## iridarsenite (IrAs2) in P21/c, (010) surface, 6.1 Å film
PBEsol results
γ<sub>surf</sub>: 1.5 J m-2

## vacancy-ordered double perovskite Rb<sub>2</sub>TeCl<sub>6</sub>(111), 6.1 Å thick layer
r2SCAN results
γ<sub>surf</sub>: 0.1 J m-2

## MgAgSb in F-43m, (110) surface, 9.2 Å film
PBE+D3(BJ) results
theoretical VBM–CBM gap: 0.0 eV
measured: bulk MgAgSb (I-4c2): band gap = 0.16 eV (estimate from experiment)

## β-Sb<sub>2</sub>Te<sub>3</sub>
r2SCAN+D3(BJ) results
DOS near E<sub>F</sub> (about ±0.4 eV): 0.547 states/eV per atom

## WPb2 in P6222, (0001) surface, 10.1 Å film
PBEsol results
DOS near E<sub>F</sub> (about ±0.2 eV): 0.850 states/eV per atom

## InPb(11-20) in R-3m, #166, 14.0 Å thick layer
PET-MAD-S 1.6 (machine-learned potential) results
γ<sub>surf</sub>: 0.4 J m-2

## SnSiO4 in C2221, (110) surface, 5.1 Å film
HSE06@PBE results
theoretical VBM–CBM gap: 4.5 eV

## Li2GeTeO6 in R3, neutral Te vacancy, 40-atom cell
PBEsol results
total spin magnetic moment of the cell: 6 μB
largest on-site spin moment: 0.758 μB

## romarchite (SnO), -0.75% biaxial strain in the (001) plane
LDA results
DOS near E<sub>F</sub> (about ±0.4 eV): 0.046 states/eV per atom

## LuInGaAlO<sub>6</sub> in Cm, #8
SevenNet-0 (machine-learned potential) results
Debye temperature from elastic constants: 422.8 K

## GaP, (10-10) film, about 10 Å thick
PBE results
ionization energy: 5.2 eV

## TiNbO<sub>4</sub>(100) in P-42<sub>1</sub>m, #113, 7.0 Å thick layer
LDA results
γ<sub>surf</sub>: 1.1 J m-2

## GeSi<sub>2</sub>O<sub>6</sub> in C2, #5
PBE results
theoretical VBM–CBM gap: 4.5 eV

## CuIn<sub>5</sub>O<sub>8</sub> in F-43m, #216
r2SCAN+rVV10 results
DOS near E<sub>F</sub> (about ±0.4 eV): 0.205 states/eV per atom

## ordered NbAs<sub>0.5</sub>P<sub>0.5</sub>(100) in Imm2, #44, 10.1 Å thick layer
PBE results
work function Φ: 4.5 eV

## AuCuSn2 in P-3m1, (10-10) surface, 14.7 Å film
optB88-vdW results
work function Φ: 4.3 eV